## Mg$_{5}$Rh$_{6}$Si (space group Cmmm), (010) surface plane, 12.9 Å thick layer
PBEsol results
calculated energy gap: 0.00 eV

## AuSnBi (space group P3m1), (11-20) surface, 8.4 Å film
HSE06 results
calculated energy gap: 0.00 eV

## YSc2Sb3, (100) film, about 8 Å thick ({110} on the underlying cubic axes)
HSE06 results
calculated energy gap: 0.00 eV

## Hf$_{3}$N$_{4}$ (trihafnium tetranitride) (space group R$\bar{3}$m), (11$\bar{2}$0) surface plane, 6.8 Å thick layer
HSE06 results
calculated energy gap: 2.22 eV
observed: bulk Hf3N4 (cubic Th3P4 type, I-43d): band gap 1.8 eV (nearly direct; spectroscopy combined with theory, soft X-ray spectroscopy)

## Li3Ba2NbN4 (space group C2/c)
RS-DDH results
calculated energy gap: 3.67 eV

## Zr3Au (space group P4/mmm), (110) surface, 4.5 Å film
HISS+SOC results
calculated energy gap: 0.00 eV
observed: bulk Zr3Au (Pm-3n): band gap 0 eV (a metal, no gap)

## SrCaSO (space group I4$_{1}$md)
HSE06 results
calculated energy gap: 3.79 eV

## PtS2 (space group P63mc), sheet, 4 layers
HSE06+D3(BJ) results
calculated energy gap: 1.67 eV
observed: PtS2 (1T layered, P-3m1): band gap 1.03 eV (few layers, film, 3.8 nm, 77 K, STS)

## In$_{2}$Al$_{3}$P$_{3}$As$_{2}$ (space group Cm), (010) surface plane, 8.1 Å thick layer
HISS+SOC results
calculated energy gap: 2.24 eV

## Co3Pt3Ni2 (space group Immm), (010) surface, 9.3 Å film
PBEsol results
calculated energy gap: 0.00 eV

## CsZnBr3 (space group C2/m), (001) surface, 11.6 Å film
r2SCAN results
calculated energy gap: 4.61 eV

## Li$_{2}$O (dilithium oxide) (space group Fm$\bar{3}$m), (311) surface plane, 13.8 Å thick layer
r2SCAN results
calculated energy gap: 3.11 eV
observed: bulk Li2O (Fm-3m): band gap 8.0 eV (single crystal)

## H$_{2}$P$_{2}$ZrO$_{6}$ (space group P$\bar{3}$), two-dimensional crystal, layer number N = 1
LDA results
calculated energy gap: 4.75 eV

## RbKSb2S4 (space group C2)
HSE06 results
calculated energy gap: 2.46 eV

## BaNi2Si (space group R-3m), (10-10) surface, 11.6 Å film
LDA results
calculated energy gap: 0.00 eV

## NbRh$_{8}$ (space group I4/mmm), (001) surface plane, 5.7 Å thick layer
HSE12s results
calculated energy gap: 0.00 eV

## ZrTaSnSe$_{6}$ (space group Cm)
HSE06+D3(BJ) results
calculated energy gap: 0.00 eV

## Mo$_{3}$CoNi$_{2}$Si$_{3}$ (space group Imm2)
HSE12 results
calculated energy gap: 0.00 eV

## Li$_{2}$CaI$_{4}$ (space group C2/m), (110) surface plane, 17.3 Å thick layer
LDA results
calculated energy gap: 3.66 eV

## Zn$_{8}$N$_{4}$H$_{3}$F (space group C222)
HSE06 results
calculated energy gap: 1.92 eV

## NbVMoSi (space group Ama2)
HSE06 results
calculated energy gap: 0.00 eV

## Ta$_{2}$WMn (space group Pmma)
HSE06 results
calculated energy gap: 0.00 eV

## BaCo2Ga5 (space group Immm)
HSE06 results
calculated energy gap: 0.00 eV

## CaY$_{2}$Au$_{2}$ZnIn$_{3}$ (space group Imm2)
HSE06 results
calculated energy gap: 0.00 eV